1. dicalcium cuprate [Immm, #71]: revPBE+D3 formation energy -2.2 eV/atom
2. skutterudite iridium triarsenide: MS2 lattice constant a 8.444 Å; vs experiment: a = 8.467 Å